Simulation summary

1. ordered CoGa0.5Al0.5 (P4/mmm, tetragonal), under biaxial strain of +1.6% in the (100) plane, other dimensions fixed: PET-MAD-S 1.6 (machine-learned potential) (remark: without LO-TO splitting) highest Γ-point phonon frequency 366 1/cm
2. Pd-Co-Ni compound PdCoNi2 (F-43m, cubic): DFT (PBEsol) (remark: without LO-TO splitting) highest Γ-point phonon frequency 248 1/cm
3. antiperovskite Ca3PbO (Pm-3m), +1% uniaxial strain along [110]: MACE-MPA-0 (machine-learned potential) (remark: without LO-TO splitting) highest Γ-point phonon frequency 254 1/cm
4. CsBr2F (P4/mmm, tetragonal): DFT-LDA (remark: without LO-TO splitting) highest Γ-point phonon frequency 284 1/cm
5. CsTe2Se6 (R-3m, rhombohedral): MACE-MPA-0 (machine-learned potential) (remark: without LO-TO splitting) highest Γ-point phonon frequency 194 1/cm
6. ordered W0.5Mo0.5SSe (P-6m2, hexagonal), -1% biaxial strain parallel to (0001): GFN1-xTB (tight binding) (remark: doubtful: it relaxed to a cell whose proportions differ from the given one's by over 8%; without LO-TO splitting) highest Γ-point phonon frequency 403 1/cm
7. Be3MgS3Se (R3m, rhombohedral): DFT (PBEsol) (remark: without LO-TO splitting) highest Γ-point phonon frequency 620 1/cm
8. Sn2Si5Ge7 (Imm2, orthorhombic), 29% unlike-species pairs, Imm2 ordering: GFN1-xTB (tight binding) (remark: without LO-TO splitting) highest Γ-point phonon frequency 349 1/cm
9. ordered Zn2Ge0.5Si0.5O4 (I-4, tetragonal): r2SCAN meta-GGA (remark: without LO-TO splitting) highest Γ-point phonon frequency 899 1/cm
10. wurtzite MgO (P63mc): PET-OMat-S (machine-learned potential) (remark: without LO-TO splitting) highest Γ-point phonon frequency 516 1/cm; vs lab value: MgO (rocksalt, Fm-3m): highest zone-centre phonon = 396.5 cm⁻¹ (single crystal, 295 K, infrared reflectance)
11. fluorite-type PtSn2, under biaxial strain of -2.4% in the (001) plane, other dimensions fixed: PET-OMat-S (machine-learned potential) (remark: without LO-TO splitting) highest Γ-point phonon frequency 148 1/cm
12. titanium silicide (TiSi) (Cmmm, orthorhombic), -1.5% biaxial strain parallel to (001): DFT-LDA (remark: without LO-TO splitting) highest Γ-point phonon frequency 370 1/cm
13. cobalt nickel silicide (CoNiSi4) (P4/mmm, tetragonal), -2% biaxial strain parallel to (001): DFT (PBEsol) (remark: without LO-TO splitting) highest Γ-point phonon frequency 427 1/cm
14. Ca2LaRuO6 (R-3): MACE-MPA-0 (machine-learned potential) (remark: not the ground state; without LO-TO splitting) highest Γ-point phonon frequency 663 1/cm
15. AuAsTe2 (P3m1, trigonal): SevenNet-0 (machine-learned potential) (remark: doubtful: it relaxed to a cell whose proportions differ from the given one's by over 8%; without LO-TO splitting) highest Γ-point phonon frequency 139 1/cm
16. 2H-WSe2: DFT-LDA (remark: without LO-TO splitting) highest Γ-point phonon frequency 310 1/cm; vs lab value: highest zone-centre phonon = 310 cm⁻¹ (resonant Raman scattering)
17. Ca2Hg3Si (R-3m): PBE+D3(BJ) (remark: without LO-TO splitting) highest Γ-point phonon frequency 234 1/cm
18. CdZnSe2 (R3m), +3% biaxial strain in the (0001) plane: DFT (PBEsol) (remark: without LO-TO splitting) highest Γ-point phonon frequency 208 1/cm
19. Ag-Cu-Al compound AgCuAl2 (P-6m2, hexagonal): PET-OMat-S (machine-learned potential) (remark: without LO-TO splitting) highest Γ-point phonon frequency 280 1/cm
20. Ge11Si (P3m1, trigonal): GFN1-xTB (tight binding) (remark: without LO-TO splitting) highest Γ-point phonon frequency 315 1/cm
21. full-Heusler MoCo2Ge: DFT (PBEsol) (remark: without LO-TO splitting) highest Γ-point phonon frequency 201 1/cm
22. ordered Ga0.5Al0.5As0.5Sb0.5 (R3m, rhombohedral), under biaxial strain of +2% in the (10-10) plane, other dimensions fixed: DFT (PBE) (remark: without LO-TO splitting) highest Γ-point phonon frequency 302 1/cm
23. MnFe2Ni3 (C2/m): MEAM (force field) (remark: without LO-TO splitting) highest Γ-point phonon frequency 276 1/cm
24. indium aluminum antimonide (In2AlSb3) (I-4m2, tetragonal): PET-OMAD-S (machine-learned potential) (remark: without LO-TO splitting) highest Γ-point phonon frequency 306 1/cm